Computed values

[LDA] Ge2N4Si (Imma), +1.8% shear strain between [001] and [100] (remark: doubtful): mh* (harmonic average over directions) = 0.912 m0
[CHGNet 0.3.0 (machine-learned potential)] NbO4V (Cmmm), -3% uniaxial strain along [100]: cell volume per atom = 11.4 A^3/atom
[MACE-MPA-0+D3(BJ) (machine-learned potential)] Ba2O9Sn3Sr (Cmmm): cell volume per atom = 14.1 A^3/atom
[LDA] carbon (C) (R-3m), +1% biaxial strain in the (0001) plane (remark: without LO-TO splitting): highest-frequency Γ mode without LO–TO splitting = 1551 1/cm; vs measured: unstrained C (diamond, Fd-3m): highest zone-centre phonon = 1332 cm⁻¹ (single crystal, Raman)
[PET-OMat-S (machine-learned potential)] Ge3Sn (P-3m1), +0.8% biaxial strain in the (0001) plane: strain energy = 1.253 meV per atom, average in-plane stress (tensile positive) = 0.917 GPa
[LAK] RhNiAs (P4/nmm): density of states within about 0.2 eV of the Fermi energy = 0.160 states/eV per atom
[PBE] lanthanum silver oxysulfide (LaAgOS) (P3m1), +4.5% shear strain between [1-100] and [0001]: computed bandgap energy = 0.17 eV
[PBEsol] trisodium orthovanadate (Na3VO4) (I-42m), +0.8% biaxial strain in the (001) plane: relative change in the (001) interplanar spacing = -1.070 %
[r²SCANh] AlN2Sc (P4/mmm), -2% biaxial strain in the (110) plane: computed minimum vertical band gap = 1.762 eV
[PBEsol] BFePt (Ima2): density = 13.73 g/cm3, mean nearest-neighbour distance = 2.213 angstrom, a = 4.589 angstrom, b-axis lattice constant = 5.279 angstrom, lattice parameter c = 5.227 angstrom, average distance from the Pt site to its 15 nearest neighbors = 2.631 angstrom
[PBE] CrGa3Hf2 (Pbcm): a = 8.989 angstrom, b-axis lattice constant = 8.487 angstrom, lattice parameter c = 5.344 angstrom
[PBE+D3(BJ)] Bi2Cl8Hg3S2 (C2/m): cell volume per atom = 26.8 A^3/atom; vs measured: volume = 26.40 Å³/atom (293 K, diffraction)
[LAK] B20 CoSi (P213): cell volume per atom = 10.7 A^3/atom
[HSE06@PBE] BaO6SrZr2 (P4/mmm), +5.4% shear strain between [100] and [001]: computed bandgap energy = 4.82 eV
[MACE-MPA-0 (machine-learned potential)] AuCs6CuO2 (P-6m2), -1% biaxial strain in the (0001) plane: cell volume per atom = 38.8 A^3/atom
[PBEsol] rock-salt LiCl (Fm-3m), +4.5% biaxial strain in the (110) plane: strain energy = 13.45 meV per atom, average in-plane stress (tensile positive) = 2.935 GPa